Computed values

compound; symmetry; case; theory; remark; result; measured
Zr4Ga2CN; P-3m1; -; LAK; doubtful: the average over energy may be far from the value at the Fermi level itself, and can even change the other way; electronic density of states near the Fermi level (within about 0.2 eV) 0.334 states/eV per atom; -
CsLi2P; R-3m, #166; -; GGA-PBEsol; -; "min. optical phonon freq. at Γ (imag. as negative) 38.30 cm-1; average κL at room temperature 2.219 W/m·K; in-plane (⊥ c) lattice thermal conductivity at room temperature 2.992 W/m·K; κL,c(300 K) 0.672 W/m·K; average κL at room temperature (isotopically pure) 2.260 W/m·K"; -
KAg2InCl6; R-3; -; GGA-PBEsol; -; enthalpy of formation -1.07 eV/atom; -
Cu; Fm-3m; -; GGA-PBEsol; -; "electronic density of states near the Fermi level (within about 0.2 eV) 0.299 states/eV per atom; mean carrier speed at the Fermi energy 10.85 10⁵ m/s; ħω_p (directional average) 9.073 eV; orientation-averaged ρλ product 6.520 10⁻¹⁶ Ω m²"; plasma energy = 8.88 eV (Drude fit to measured dielectric function)
CdPb3STe3; R3m, #160; -; GGA-PBEsol; -; B0 51 GPa; -
FrHO; Cmc21; -; DD-r2SCANH; -; theoretical smallest direct gap 6.395 eV; -
A15 Mo3Si; Pm-3n; -; TM; -; electronic density of states near the Fermi level (within about 0.2 eV) 0.492 states/eV per atom; -
ZrAl3-type InPd3; -; under uniaxial strain of +2% in the [001] direction, other dimensions fixed; r2SCAN+SOC; -; theoretical energy gap 0.00 eV; -
AgS8Sc5; F-43m, #216; -; TASK; -; theoretical energy gap 2.15 eV; -
γ-Ge3N4; -; +3% [111] uniaxial strain; r2SCAN+D3(BJ)-ATM; without LO-TO splitting; maximum zone-center phonon frequency (no LO-TO splitting) 834 cm-1; unstrained Ge3N4 (Fd-3m): highest zone-centre phonon = 856 cm⁻¹ (powder, Raman spectroscopy)
ordered ZnSn0.5Ge0.5P2; I-4, #82; -; DFT-LDA; -; cell volume per atom 20.6 Å³/atom; -
rutile O2Sn; -; -; HSE; -; cell volume per atom 12.0 Å³/atom; volume = 11.97 Å³/atom (diffraction)
CaPd2Sn; R-3m; +4.5% uniaxial strain along [1-100], other dimensions held; r²SCAN; without LO-TO splitting; maximum zone-center phonon frequency (no LO-TO splitting) 210 cm-1; -
MgCoSb; F-43m; -; HSE; -; electronic density of states near the Fermi level (within about 0.4 eV) 0.585 states/eV per atom; -
AlAsHNa; P6_3mc, #186; under uniaxial strain of +2% in the [11-20] direction, other dimensions fixed; PET-OMAD-S (machine-learned potential); -; "energy relative to the unstrained structure 2.090 meV per atom; σ_uniaxial (tensile > 0) 1.800 GPa"; -
Bi4MgO8; P-1, #2; -1% equibiaxial strain in (001); HSE; -; "unit cell dimension a 6.210 Å; b lattice parameter 6.185 Å; length of lattice vector c 6.506 Å; mass density 8.383 g/cm^3; mean nearest-neighbor separation 2.128 Å; minimum first-shell distance around O 2.067 Å"; -
In4NAs2Bi; I-4; -; HSE; -; cell volume per atom 26.5 Å³/atom; -
ordered CdS0.5Se0.5; I-42d, #122; -; Stillinger-Weber (force field); -; min. optical phonon freq. at Γ (imag. as negative) 112.5 cm-1; -
LaO3Sc; P-6m2, #187; -; GGA-PBEsol; -; maximum zone-centre vibrational frequency of the computational cell 648.0 cm-1; -
KLu2NbO6; R3; -; HSE; -; "elastic constant C33 182.1 GPa; elastic constant C44 49.21 GPa; Poisson's ratio (Hill) 0.305; polycrystalline longitudinal elastic wave velocity vl 5.422 km/s; shear sound speed (polycrystalline) 2.872 km/s; Debye temperature from elastic wave velocities 395.3 K"; -
Ag2CaS4Sn; I-42m, #121; -; GGA-PBEsol; -; cell volume per atom 24.6 Å³/atom; -
GeO4Zr; I4_1/amd, #141; -; rigid-ion Morse (force field); without LO-TO splitting; maximum zone-center phonon frequency (no LO-TO splitting) 1042 cm-1; GeO4Zr (I41/a): highest zone-centre phonon = 802 cm⁻¹ (powder, Raman spectroscopy)
MgHg3Te4; P-4m2; -; WC; without LO-TO splitting; maximum zone-center phonon frequency (no LO-TO splitting) 274 cm-1; -
Co4FeNi; P3m1, #156; -; HSE; -; net spin moment 1.95 μB/atom; -